DFT-HSE06 run on Sc₂Co₄BCSi₂ (space group Amm2, no. 38) finished: lowest Γ-point phonon frequency excluding acoustic modes (imaginary reported as negative) = 137.3 cm-1
MS1 run on NiAs-type IrSn finished: computed energy band gap = 0.00 eV
SevenNet-l3i5 (machine-learned potential) run on Zr₂GeN (space group P6₃/mmc, no. 194) finished: bulk modulus B0 = 182 GPa
PET-MAD-S 1.6 (machine-learned potential) run on wurtzite AlSb finished: volume = 29.5 Å^3/atom; vs lab value: AlSb (F-43m): volume = 28.86 Å³/atom (diffraction)
PET-OMAD-S (machine-learned potential) run on Ga₂AlB₃N₂P₄ (space group Cm, no. 8), under biaxial strain of +0.75% in the (001) plane finished: ΔE vs. the undeformed cell = 1.102 meV/atom, ⟨σ∥⟩ (tension positive) = 1.811 GPa
DFT-r2SCAN run on CaCdAsH (space group P63mc) finished: lattice parameter a = 4.349 Å, lattice parameter c = 9.881 Å, density = 4.688 g cm⁻³, mean NN distance = 2.229 Å, distance from hydrogen to the closest atom in its first coordination shell = 1.848 Å, longest H bond length in the first coordination shell = 1.848 Å
DFT-r2SCAN run on La₃Y₃Zn₃Al₂Ga (space group Imm2, no. 44) finished: average distance d_avg from Ga to the 8 nearest atoms = 3.178 Å
r2SCAN+D3(BJ)-ATM run on NaLiNb₂O₆ (space group R3, no. 146) finished: highest Gamma-point phonon wavenumber of the calculated cell = 800.2 cm-1, energy relative to the composition-weighted average of LiNbO₃ and NaNbO₃ in their R3̄ forms = 8.486 meV/atom
PET-OMat-S (machine-learned potential) run on δ-Pd2Al3 (space group P-3m1), +2% biaxial strain in the (11-20) plane finished: volume = 16.6 Å^3/atom
LAK run on Sr₂CuGe (space group R3m, no. 160) (remark: doubtful: it includes the strain energy of another functional's geometry) finished: E_form = -0.35 eV atom⁻¹
MACE-MPA-0 (machine-learned potential) run on Fe₆BGe₂ (space group P6̄2m, no. 189) finished: C44 = 102.0 GPa, Poisson's ratio (Voigt–Reuss–Hill average) = 0.310, longitudinal acoustic velocity (polycrystalline average) = 5.530 km s⁻¹, aggregate shear-wave velocity VS = 2.899 km s⁻¹, Debye temperature (elastic) = 431.4 K
DFT-r2SCAN run on AlGa₄Sb₂As₃ (space group Cm, no. 8) (remark: doubtful) finished: one-third of the trace of the high-frequency dielectric tensor = 12.36, direction-averaged n(0) = 3.516
DFT-r2SCAN run on SnZr₃CGe₃ (space group P3m1, no. 156) (remark: without LO-TO splitting) finished: highest phonon wavenumber at q = 0 (without LO–TO splitting) = 656 cm-1
PET-OMAD-S (machine-learned potential) run on half-Heusler ZrIrSb (remark: without LO-TO splitting) finished: highest phonon wavenumber at q = 0 (without LO–TO splitting) = 197 cm-1
DFT-PBEsol run on Zn4SeS3Cl4 (space group P1) (remark: without LO-TO splitting) finished: highest phonon wavenumber at q = 0 (without LO–TO splitting) = 468 cm-1
PBEsol0+SOC run on Cu₄Zr₂Se₃S₃ (space group Cm, no. 8) finished: volume = 19.5 Å^3/atom
DFT-r2SCAN run on SrTiPt₂In (space group I4̄m2, no. 119) finished: E_form = -0.80 eV atom⁻¹
optB86b-vdW run on TiAu₄Zn₃ (space group P4/mmm, no. 123) finished: electronic density of states near the Fermi level (within about 0.2 eV) = 0.519 states/eV per atom
DFT-PBEsol run on WNi4 (space group I4/mmm) finished: bulk modulus B0 = 242 GPa
mBEEF run on α-Sr₂VO₄ (space group I4/mmm, no. 139), under biaxial strain of +0.8% in the (100) plane finished: magnetic moment per atom = 0.14 μB/atom
MS2 run on IrRu₂ (space group I4/mmm, no. 139) finished: computed energy band gap = 0.00 eV
DFT-r2SCAN run on BaPO₃ (space group R3m, no. 160) finished: lowest Γ-point phonon frequency excluding acoustic modes (imaginary reported as negative) = -30.80 cm-1
DFT-PBEsol run on PdSn2 (space group Fm-3m), -3% uniaxial strain along [001] (remark: without LO-TO splitting) finished: highest phonon wavenumber at q = 0 (without LO–TO splitting) = 146 cm-1
DFT-r2SCAN run on NaRhF₆ (space group R3̄, no. 148), under biaxial strain of -0.8% in the (0001) plane finished: lowest Γ-point phonon frequency excluding acoustic modes (imaginary reported as negative) = -859.2 cm-1
DFT (LDA) run on gamma TiAl, -3% uniaxial strain parallel to [001] finished: volume = 15.2 Å^3/atom
PET-OMat-S (machine-learned potential) run on TiRu₂In (space group Fm3̄m, no. 225) finished: bulk modulus B0 = 186 GPa
SOGGA run on cubic AlN (space group F4̄3m, no. 216), uniaxially strained by +1.5% along [111], zero transverse strain finished: ΔE vs. the undeformed cell = 3.096 meV/atom, uniaxial stress (tension positive) = 6.462 GPa
rev-vdW-DF2 run on HfPtS₄ (space group P3̄m1, no. 164) finished: computed energy band gap = 0.49 eV
RPA@r2SCAN run on Ti₃N (space group R3̄c, no. 167) finished: E_form = -0.96 eV atom⁻¹
HSE06+D3(BJ) run on HfSnTe4 (space group P-1) finished: computed energy band gap = 0.00 eV
PET-OMAD-S (machine-learned potential) run on MgPbSn2Te4 (space group P2/m) finished: lowest Γ-point phonon frequency excluding acoustic modes (imaginary reported as negative) = 29.77 cm-1
DFT-HSE06 run on ScCdNi₄ (space group F4̄3m, no. 216) finished: electronic density of states near the Fermi level (within about 0.2 eV) = 0.444 states/eV per atom